First-principles data

With r2SCAN+U, we obtain for MnTi6TeO16 (space group No. 69) (remark: the magnetic order is undecided) a largest site-resolved magnetic moment of 4.09 μB, a saturation magnetisation μ_0M_s of 0.00 T and a min(E_non-FM) − EFM of -1 meV per magnetic atom. Calculations on lithium iron fluoride (Li4Fe3F12) (space group No. 1) with r2SCAN+U yield a largest site-resolved magnetic moment of 4.03 μB, a saturation magnetisation μ_0M_s of 0.34 T and a min(E_non-FM) − EFM of -34.9 meV per magnetic atom. With r2SCAN meta-GGA, we obtain for intermetallic HfNi5 (space group No. 216) a largest site-resolved magnetic moment of 0.65 μB, a saturation magnetisation μ_0M_s of 0.24 T, an unsigned degree of spin polarisation at EF of 61 % and a min(E_non-FM) − EFM of 44 meV per magnetic atom. Calculations on sodium copper manganese oxide (Na4CuMn5O10) (space group No. 12) with r2SCAN meta-GGA yield a largest site-resolved magnetic moment of 3.23 μB and a min(E_non-FM) − EFM of -71.4 meV per magnetic atom. With r2SCAN meta-GGA, we obtain for MnIrSn (space group F-43m) a largest site-resolved magnetic moment of 3.90 μB, a saturation magnetisation μ_0M_s of 0.00 T, an unsigned degree of spin polarisation at EF of 0.0 % and a min(E_non-FM) − EFM of -175 meV per magnetic atom. With r2SCAN meta-GGA, we obtain for iron indium nitride (Fe7InN2) (space group No. 225) a largest site-resolved magnetic moment of 3.21 μB, a saturation magnetisation μ_0M_s of 1.80 T and an unsigned degree of spin polarisation at EF of 79 %. With r2SCAN+U, we obtain for Ruddlesden-Popper Sr3Co2O7 (remark: the magnetic order is undecided) a largest site-resolved magnetic moment of 2.49 μB, a saturation magnetisation μ_0M_s of 0.47 T, an unsigned degree of spin polarisation at EF of 99 % and a min(E_non-FM) − EFM of 0.0 meV per magnetic atom. With r2SCANh, we obtain for manganese technetium oxide (MnTcO3) (space group No. 148) a largest site-resolved magnetic moment of 4.05 μB, a saturation magnetisation μ_0M_s of 0.42 T and a min(E_non-FM) − EFM of -154 meV per magnetic atom. With r2SCAN meta-GGA, we obtain for perovskite CdVO3 (space group No. 62) a largest site-resolved magnetic moment of 0.84 μB and an unsigned degree of spin polarisation at EF of 100 %. With r2SCAN+U, we obtain for cesium nickel chloride (Cs3NiCl5) (space group No. 11) a largest site-resolved magnetic moment of 1.67 μB, a saturation magnetisation μ_0M_s of 0.00 T and a min(E_non-FM) − EFM of -5 meV per magnetic atom. With r2SCAN+U, we obtain for manganese molybdenum oxide (Mn2Mo3O8) (space group No. 160) a largest site-resolved magnetic moment of 4.19 μB, a saturation magnetisation μ_0M_s of 0.00 T and a min(E_non-FM) − EFM of -22 meV per magnetic atom. Measurements on Mn2Mo3O8 (P63mc) find an ordered moment of 4.2 μB (for Mn, 2 K, neutron powder diffraction). With r2SCAN meta-GGA, we obtain for ZnMnGe2N4 (space group P21) a largest site-resolved magnetic moment of 3.88 μB, a saturation magnetisation μ_0M_s of 0.00 T and a min(E_non-FM) − EFM of -106 meV per magnetic atom. Calculations on zinc manganese tungsten bromide (ZnMnWBr7) (space group No. 5) with r2SCAN+U+rVV10 yield a largest site-resolved magnetic moment of 4.43 μB, a saturation magnetisation μ_0M_s of 0.00 T and a min(E_non-FM) − EFM of -134.9 meV per magnetic atom. Calculations on intermetallic YMn4Au3 (space group No. 123) with r2SCAN meta-GGA yield a largest site-resolved magnetic moment of 4.09 μB, a saturation magnetisation μ_0M_s of 0.00 T, an unsigned degree of spin polarisation at EF of 0.0 % and a min(E_non-FM) − EFM of -355 meV per magnetic atom. Calculations on CeCo5P3 (space group Cmcm) with r2SCAN meta-GGA yield a largest site-resolved magnetic moment of 0.83 μB, a saturation magnetisation μ_0M_s of 0.08 T and an unsigned degree of spin polarisation at EF of 4 %. Calculations on Na8Sr3MgNi4F24 (space group No. 1) with r2SCAN meta-GGA (remark: the magnetic order is undecided) yield a largest site-resolved magnetic moment of 1.71 μB, a saturation magnetisation μ_0M_s of 0.19 T and a min(E_non-FM) − EFM of 0.0 meV per magnetic atom. Calculations on L12 FePt3 (space group Pm-3m) with DFT (PBE) yield a largest site-resolved magnetic moment of 3.32 μB, a saturation magnetisation μ_0M_s of 0.00 T, an unsigned degree of spin polarisation at EF of 0.0 % and a min(E_non-FM) − EFM of -76 meV per magnetic atom. Experimentally, it has an ordered moment of 3.3 μB (Cu3Au type, for Fe, atomically ordered, neutron diffraction). Experimentally, Fe0.25Pt0.75 (alloy, Fm-3m) has a saturation moment per atom of 0.94 μB (4.2 K, magnetization). Calculations on CdMnO3 (space group R-3) with DFT (PBE) yield a largest site-resolved magnetic moment of 2.39 μB, a saturation magnetisation μ_0M_s of 0.00 T and a min(E_non-FM) − EFM of -22 meV per magnetic atom. Calculations on Co5O8 (space group R-3m) with r2SCAN+U yield a largest site-resolved magnetic moment of 2.36 μB, a saturation magnetisation μ_0M_s of 0.00 T and a min(E_non-FM) − EFM of -25 meV per magnetic atom. Calculations on barium lanthanum nickel oxide (BaLa2Ni2O7) (space group No. 139) with r2SCAN+rVV10 (remark: the magnetic order is undecided) yield a largest site-resolved magnetic moment of 1.02 μB, a saturation magnetisation μ_0M_s of 0.15 T, an unsigned degree of spin polarisation at EF of 100 % and a min(E_non-FM) − EFM of 0.0 meV per magnetic atom. Calculations on rubidium copper manganese fluoride (Rb2CuMnF6) (space group No. 139) with r2SCAN+U yield a largest site-resolved magnetic moment of 4.20 μB and a saturation magnetisation μ_0M_s of 0.47 T. Calculations on manganese rhodium telluride (Mn4Rh3Te4) (space group No. 215) with r2SCAN meta-GGA yield a largest site-resolved magnetic moment of 4.15 μB, a saturation magnetisation μ_0M_s of 0.89 T, an unsigned degree of spin polarisation at EF of 79 % and a min(E_non-FM) − EFM of 64 meV per magnetic atom. With r2SCAN+U, we obtain for lead cobalt fluoride (PbCoF8) (space group No. 65) a largest site-resolved magnetic moment of 2.30 μB, a saturation magnetisation μ_0M_s of 0.00 T and a min(E_non-FM) − EFM of -7.1 meV per magnetic atom. Calculations on YCoN2 (space group I-42d) with r2SCAN meta-GGA yield a largest site-resolved magnetic moment of 1.46 μB, a saturation magnetisation μ_0M_s of 0.00 T, an unsigned degree of spin polarisation at EF of 0.0 % and a min(E_non-FM) − EFM of -108.5 meV per magnetic atom.